First-principles data

CdCl₂ (space group #166) (uniaxially strained by -0.75% along [11̄00]) was studied in PBE+D3(BJ), where its calculated VBM–CBM gap equals 3.44 eV. In experiments on unstrained CdCl2 (R-3m), the band gap is 6.4 eV (single crystal, near-normal-incidence reflectance).
Within HSE06@PBE, an isolated sheet of SnMg₂Br₆ (-3% equibiaxial in-plane strain) is found to have a calculated VBM–CBM gap of 3.50 eV.
Within PBE+D3, Hg-1223 (Cu₃Ca₂Ba₂HgO₈) (+0.5% (001) biaxial strain) is found to have a calculated VBM–CBM gap of 0.00 eV.
Mg3CdZn2O6 (space group P3m1) (+1% uniaxial strain along [11-20]) was studied in PBE+D3(BJ), where its calculated VBM–CBM gap equals 0.62 eV.
Hg2Zn5S6Te (space group R3m) was studied in r2SCAN+D3(BJ), where its calculated VBM–CBM gap equals 0.00 eV.
Within WC, TiCrC2 (space group R-3m) (-3.6% uniaxial strain along [0001], other dimensions held) is found to have a calculated VBM–CBM gap of 0.00 eV.
Within HSE06 hybrid DFT, cubic TiSrO₃ (fixed CaTiO₃ cell) is found to have a calculated VBM–CBM gap of 3.41 eV. As measured, unstrained TiSrO3 (cubic perovskite, Pm-3m) has a band gap of 3.3 eV (indirect, approximate).
Within DFT (PBE), SnNi₂Sc₂Se (space group #160) is found to have a calculated VBM–CBM gap of 0.00 eV.
Zr4AlN3 (space group P63/mmc) (at 10 GPa) was studied in DFT (PBEsol), where its calculated VBM–CBM gap equals 0.00 eV.
Within PBE+D3(BJ), CdZnTe₂ (space group #160) is found to have a calculated VBM–CBM gap of 0.76 eV.
Zr₃Ta₃Sb₂ (space group #25) was studied in revPBE, where its calculated VBM–CBM gap equals 0.00 eV.
Within PBEsol0, NbLuO₄ (space group #115) is found to have a calculated VBM–CBM gap of 3.73 eV.